DFT results

1. AgCuS (space group Cmcm), biaxial ε∥ = +3%, (001) plane: HSE calculated bandgap 1.17 eV [observed: unstrained AgCuS (room-temperature orthorhombic (beta), Cmc21): band gap = 0.9 eV (optical diffuse reflectance)]
2. SSeW, freestanding sheet: r²SCAN calculated bandgap 1.79 eV
3. Cl6CsRbSn2 (space group P4/mmm): HSE06@PBE calculated bandgap 1.09 eV
4. tetragonal rutile O2V, uniaxial strain ε = -1.2% along [001]: DFT-LDA calculated bandgap 0.00 eV [observed: unstrained O2V (phase not stated): band gap = 0.67 eV (semiconducting state, below transition)]
5. Cd2SeTe (space group P-4m2): HSE06@PBE calculated bandgap 1.08 eV
6. GaInO3 (space group R-3): DFT-LDA calculated bandgap 1.71 eV [observed: GaInO3 (β-Ga2O3 type, C2/m): band gap = 3.3 eV (approximate)]
7. Al2N3Y (space group P-3m1): DFT-LDA calculated bandgap 0.43 eV
8. Al2S2Se (space group P-3m1): r2SCAN+D3(BJ)-ATM calculated bandgap 0.98 eV
9. Al2Ga (space group I4/mmm): MS2 calculated bandgap 0.00 eV
10. Sr2MoNbO6 (space group P4/mmm), on the lattice of Sr2MoVO6: GGA-PBE calculated bandgap 0.00 eV
11. As4I3P3, freestanding sheet, +4% in-plane biaxial strain: HSE06@PBE calculated bandgap 0.41 eV
12. GaInSSe (space group P3m1), biaxial ε∥ = -2.4%, (0001) plane: PBE0@PBE calculated bandgap 2.44 eV
13. CSn3O8 (space group R3m), on the lattice of CTi3O8: HSEsol calculated bandgap 2.37 eV
14. Al4GaN6Sc (space group Cm): PBE0 calculated bandgap 5.66 eV
15. WSTe (space group P-6m2): HSE (remark: doubtful: the step to a band edge, which was taken from another method's bands, may not hold here) calculated bandgap 0.26 eV
16. O8SiWZr2 (space group R3m), uniaxial strain ε = +0.75% along [0001]: GGA-PBEsol calculated bandgap 0.00 eV
17. Bi2I2MnP2 (space group R-3m): LDA (VWN) calculated bandgap 0.00 eV
18. hexagonal La2O3 (space group P-3m1), -1.6% biaxial strain in the (0001) plane: HSE calculated bandgap 5.34 eV [observed: unstrained La2O3 (P-3m1): band gap = 6.0 eV (approximate)]
19. ScInAl2N4 (space group I-4), -1.2% uniaxial strain along [001]: r²SCAN calculated bandgap 3.04 eV
20. Hf2Se4Te2Zr (space group C2/m), biaxial ε∥ = +3%, (100) plane: PBE+D3(BJ) calculated bandgap 0.00 eV
21. PbSrZrSnO6 (space group F-43m): HSE06@PBE calculated bandgap 4.77 eV
22. MnSe (space group Pmc21): GGA-PBE calculated bandgap 1.32 eV [observed: MnSe (NaCl type, Fm-3m): band gap = 2.5 eV]
23. hexagonal La2O2S (space group P-3m1), +1.2% uniaxial strain along [0001]: HSE06@PBE calculated bandgap 4.39 eV
24. Re4S3Te5 (space group P3m1): HSE calculated bandgap 0.00 eV
25. HfO8Si2Sn (space group Pmmm): WC calculated bandgap 1.67 eV
26. Al4As5In2N (space group P3m1), cell parameters taken from Ga2Al4NAs5: GGA-PBE calculated bandgap 0.00 eV
27. MgO2Sn (space group P4mm), pressurized to 2 GPa: PBE+D3(BJ) calculated bandgap 1.16 eV
28. Bi2MgO6Sn (space group R3): DFT-LDA calculated bandgap 3.00 eV
29. InN3Y2 (space group P-3m1): HSE calculated bandgap 2.35 eV
30. Pb4SeSnTe4 (space group Imm2), uniaxial strain ε = -1.2% along [001]: GGA-PBE calculated bandgap 0.35 eV
31. Cd2MgS3 (space group I-4m2), cell parameters taken from Cd2MgSe3: GGA-PBE calculated bandgap 1.28 eV
32. HfO6Sr2Zr (space group Pmna): optB86b-vdW calculated bandgap 3.68 eV